NbWS2Te2 in R3m, m/n superlattice, m = 1, n = 1 by PBE+D3(BJ) -> volume 20.9 Å³ per atom
SnNi3 in Pmmn by PET-OMat-S (machine-learned potential) -> volume 12.9 Å³ per atom [measured: SnNi3 (Fm-3m): volume 13.37 Å³/atom (diffraction)]